compound	symmetry	theory	result	expt.
orthorhombic Sc₂NbRh₅	Pbam	r²SCAN	electrons per atom (filled shells, Sc 3d) 1.8; band centre from the Fermi level (filled shells, Sc 3d) -2.59 eV; electrons per atom (filled shells, Nb 4d) 3.9; band centre from the Fermi level (filled shells, Nb 4d) -3.40 eV; electrons per atom (filled shells, Rh 4d) 8.3; band centre from the Fermi level (filled shells, Rh 4d) -2.66 eV	-
RbMnThS3	Cmcm	r2SCAN+rVV10	volume 26.4 Å³ per atom	-
guanine (C₅H₅N₅O)	P2₁/c	r2SCAN+rVV10	electron density of states mass 3.0 m_e; effective density of conduction states at 300 K 1.3e+20 per cm³; distance to the next conduction band 0.00 eV; hole mass 3.9 m_e; hole density of states mass 5.2 m_e; effective density of valence states at 300 K 3e+20 per cm³	-
W2IrB2	Immm	r²SCAN	volume 11.3 Å³ per atom	-
tetragonal La₂CoPdC	P4/mmm	r²SCAN	shear modulus 36.2 GPa; Young's modulus 96.2 GPa; Poisson ratio 0.33; density 7.35 g/cm³; hydrostatic bulk modulus 92.5 GPa; universal anisotropy index 3.2	-
monoclinic Sc₆GaAs₂S₃	C2/m	r²SCAN	elastic constant (C44) 84.1 GPa; elastic constant (C55) 51.3 GPa; elastic constant (C66) 48.8 GPa; elastic constant (C15) 12.5 GPa; elastic constant (C25) -8.6 GPa; elastic constant (C35) -7.8 GPa	-
rhombohedral LaYSbTe	R3m	r2SCAN+rVV10	formation energy -1.63 eV per atom	-
tetragonal Na₂BaSnS₄	I4̄2m	r2SCAN+rVV10	calculated band gap 3.02 eV	Na2BaSnS4 (I-42d): band gap = 3.27 eV (powder)